1. stibnite Sb2S3 in Pnma, free-standing 2D crystal, 2 layers: PBE+D3(BJ) electron affinity χ 4.1 eV
2. Li2TaNbO6 in R-3: GGA-PBE atomic volume 11 Å^3/atom
3. BaAg2S2 in P-3m1: PBE+D3 atomic volume 24 Å^3/atom [expt.: volume = 23.97 Å³/atom (diffraction)]
4. Cu2InGaO4 in P-3m1, Pt on the Cu site (PtCu), 1 in 8: HSE06 calculated energy gap between occupied and unoccupied states 0.566 eV, total spin moment ms of the cell 1 μB, maximum atom-resolved spin moment 0.453 μB
5. LaScGe in I4/mmm: r²SCAN average DOS within approximately ±0.2 eV of the Fermi level 1.198 states/eV per atom
6. (001)-oriented Ta2NbC3 surface in Immm, 18.9 Å film: r²SCAN work function φ 4.1 eV
7. AuGaS2 in R3m, sheet, 2 layers: PBE+D3(BJ) cleavage energy Ecl 0.5 J/m²
8. NbWS4 in P-6m2, neutral vacant W site (VW), 24-atom cell: PBE+D3(BJ) average outward displacement of the defect's nearest neighbors 0.037 Å, maximum atomic displacement in the host lattice 0.084 Å
9. (11-20)-oriented wurtzite InN surface, 3.5 Å film: GGA-PBEsol surface energy σ 1.2 J/m²
10. Si3CGe2 in Cm: GFN1-xTB (tight binding) average DOS within approximately ±0.4 eV of the Fermi level 0.052 states/eV per atom
11. KTaO3 in R-3: PW91 hole effective mass (harmonic mean over directions) 2.292 mₑ
12. (100)-oriented Fe5Ni2 surface in C2/m, 8.2 Å film: r²SCAN (remark: doubtful: it includes the strain energy of another functional's geometry) surface energy σ 2.4 J/m²
13. V2TaNbO8 in C222: AM05 net spin moment 0.3 Bohr magnetons per atom
14. (11-20)-oriented wurtzite MgTe surface in P63mc, 9.2 Å film: r²SCAN ionization potential (IP) 6.2 eV
15. AlAs in I-4m2, under -1% of biaxial strain in the (001) plane: B3LYP calculated widest gap in the density of states around EF 2.706 eV, calculated energy gap between occupied and unoccupied states 2.706 eV [expt.: unstrained AlAs (F-43m): band gap = 2.16 eV (approximate)]
16. (100)-oriented TiPdSi2 surface in Pmn21, 7.8 Å film: PET-OMat-S (machine-learned potential) surface energy σ 1.2 J/m²
17. (100)-oriented InGaAlN3 surface in P21, 9.8 Å film: SevenNet-l3i5 (machine-learned potential) surface energy σ 1.4 J/m²
18. LaYTa2O8 in P2: LDA heat of formation -3.6 eV/atom
19. elpasolite Rb2NaFeF6: r²SCAN maximum atom-resolved spin moment 4.260 μB
20. WMoSe4 in P-6m2: PBE+D3(BJ) unit cell dimension a 3.277 Å, lattice constant c 12.75 Å
21. TiVGe2 in Imm2, (100) surface, 4.8 Å film: GGA-PBEsol average distance from each atom to its closest neighbor 2.487 Å, geometric slab thickness excluding atomic radii 3.178 Å, smallest interatomic separation 2.299 Å
22. Hf3W3Sb2 in R32: GGA-PBE average DOS within approximately ±0.4 eV of the Fermi level 0.560 states/eV per atom
23. (110)-oriented Mg2ZnPd surface in Fm-3m, 11.4 Å film: GGA-PBE surface energy σ 0.9 J/m²
24. LuLaB8 in Pmc21: SCAN (remark: doubtful: it includes the strain energy of another functional's geometry) heat of formation -0.6 eV/atom